formula	space group	system	measured	method	remark	result
CaHf2O5	Cmcm	-0.75% biaxial strain in the (001) plane	-	DFT (r2SCAN)	-	longest distance from Hf to its first shell of neighbours 2.287 Å; strain normal to the (001) plane 0.640 %
monoclinic zirconium oxide	P2₁/c, no. 14	-	volume = 11.73 Å³/atom (298 K, diffraction)	rigid-ion Morse (force field)	-	volume 11.8 Å³ per atom
Ag2H2PCl	Amm2	at 12 GPa	-	DFT (LDA)	-	calculated band gap 0.00 eV
Sr₂FeTaO₆	P4/mmm, no. 123	+1.5% uniaxial strain along [100], other dimensions held	Sr2FeTaO6 (alloy, Pnma): band gap = 2.08 eV (nanostructure, diffuse reflectance)	DFT (r2SCAN)	-	calculated band gap 0.00 eV
Ga₃AlP₄	P3m1, no. 156	+2% uniaxial strain along [0001], other dimensions held	-	DFT (LDA)	-	electron effective mass 0.28 electron masses
HfZr₃C₃N	R3m, no. 160	-0.8% biaxial strain in the (11-20) plane	-	PET-OMat-S (machine-learned potential)	-	volume 12.6 Å³ per atom
titanium (Ti)	Im3̄m, no. 229	-	-	DFT (PBE)	doubtful: it includes the strain energy of another functional's geometry	energy relative to the hcp structure 111.8 meV/atom
HfWSe₂Te₂	-	ultrathin sheet	-	DFT (PBE)	doubtful: it includes the strain energy of another functional's geometry	formation energy -0.51 eV per atom
CdMnS₂	Cm, no. 8	+1.2% uniaxial strain along [100]	-	DFT (PBE)	-	magnetic moment 0.00 μB per atom
TaNbRu2	P4mm	at 4 GPa	-	PET-MAD-S 1.6 (machine-learned potential)	-	volume 15.6 Å³ per atom
Ti₂N₂O	Cmc2₁, no. 36	+1.5% uniaxial strain along [100], other dimensions held	-	DFT (PBEsol)	doubtful	hole mass (harmonic mean over directions) 1.930 m_e
klockmannite copper monoselenide	-	-	-	DFT (LDA)	-	calculated band gap 0.00 eV
δ-Al3Ni2	P-3m1	+1.6% uniaxial strain along [0001]	-	DFT (r2SCAN)	-	density of states within about 0.2 eV of the Fermi level 0.246 states/eV per atom
Pb₂FeNbO₆	P4/mmm, no. 123	+1% uniaxial strain along [001]	unstrained PbFe0.5Nb0.5O3 (alloy, rhombohedral perovskite, R3): ordered moment = 2.55 μB (polycrystal, for Fe, 4.2 K, neutron diffraction)	DFT (PBE)	not the ground state	density of states within about 0.2 eV of the Fermi level 0.261 states/eV per atom; spin polarisation near the Fermi level -51.81 %; largest spin moment on one atom 3.496 μB; energy relative to the unstrained cell 0.431 meV/atom; uniaxial stress, positive in tension 1.244 GPa
MoNiGe₄	R3̄m, no. 166	-	-	PET-OMat-S (machine-learned potential)	-	formation energy 0.07 eV per atom
MoSeTe	P6₃mc, no. 186	-	-	GW (G0W0 from PBE)	-	calculated smallest direct gap 1.597 eV
HfZrSe₂Te₂	-	ultrathin sheet, +1.2% biaxial strain in its plane	-	DFT (LDA)	doubtful	work function 5.01 eV
MgZnSe₂	P3m1, no. 156	-	-	DFT (PBEsol)	-	density 4.234 g/cm³; mean distance to the nearest neighbour 2.476 Å; lattice constant a 4.087 Å; lattice constant c 6.713 Å; mean distance from the Se site to its 4 nearest neighbours 2.508 Å
IrCoAl2	P4/mmm	-	-	DFT (PBE)	-	magnetic moment 0.06 μB per atom
Gd₅Pd₃Ni₆As₇	P6̄, no. 174	-	-	PBE+U	-	largest spin moment on one atom 6.900 μB
Fe2Co2PtNi7	Pmm2	+4.5% biaxial strain in the (001) plane	-	EAM (force field)	-	energy relative to the unstrained cell 10.89 meV/atom; mean in-plane stress, positive in tension 2.297 GPa
SrMnSbF	P4/nmm, no. 129	+1.5% biaxial strain in the (001) plane, other dimensions held	-	DFT (r2SCAN)	-	largest spin moment on one atom 4.134 μB; energy relative to the unstrained cell 3.293 meV/atom; mean in-plane stress, positive in tension 1.682 GPa
anti-NiAs-type niobium mononitride	-	+1% biaxial strain in the (0001) plane	-	PET-OMat-S (machine-learned potential)	without LO-TO splitting	highest zone-center phonon 638 cm⁻¹
hexagonal-diamond germanium	-	-0.75% biaxial strain in the (0001) plane	Ge (P63/mmc): a = 3.986, c = 6.577 Å (nanostructure, synchrotron X-ray diffraction); unstrained Ge (Fd-3m): density = 5.323 g/cm³ (at STP)	DFT (PBEsol)	-	lattice constant a 3.977 Å; lattice constant c 6.624 Å; density 5.316 g/cm³; mean distance to the nearest neighbour 2.446 Å; shortest distance from Ge to its first shell of neighbours 2.446 Å; longest distance from Ge to its first shell of neighbours 2.470 Å
HfNbC₂	P6̄m2, no. 187	-	-	WC	-	density of states within about 0.2 eV of the Fermi level 0.708 states/eV per atom; mean Fermi velocity 2.973 10⁵ m/s
SnSiO₄	F4̄3m, no. 216	-	-	SevenNet-0+D3(BJ) (machine-learned potential)	-	volume 22.7 Å³ per atom
WSe2	-	sheet, +1% biaxial strain in its plane	-	DFT (PBEsol)	-	energy relative to the unstrained cell 2.834 meV/atom; mean in-plane stress, positive in tension 1.474 N/m
SnPbS₂	Imma, no. 74	-	-	DFT (r2SCAN)	doubtful: it includes the strain energy of another functional's geometry	formation energy -0.52 eV per atom
HfZr₄TiN₆	Cm, no. 8	-2.4% biaxial strain in the (100) plane	-	DFT (PBE)	-	volume 11.4 Å³ per atom
Re₂S₃Se	P3m1, no. 156	-	-	DFT (LDA)	-	density of states within about 0.2 eV of the Fermi level 0.765 states/eV per atom; shear modulus (Hill average) 37.49 GPa; Young's modulus (Hill average) 92.18 GPa; elastic constant C11 131.0 GPa; elastic constant C12 18.16 GPa; elastic constant C13 35.37 GPa
antifluorite Na2S	Fm-3m	-	-	HSE06@PBE	-	calculated band gap 3.39 eV
Ga₈P₃As₅	P2, no. 3	-0.75% uniaxial strain along [100]	-	DFT (r2SCAN)	-	longest distance from P to its first shell of neighbours 2.381 Å; mean transverse strain 0.164 %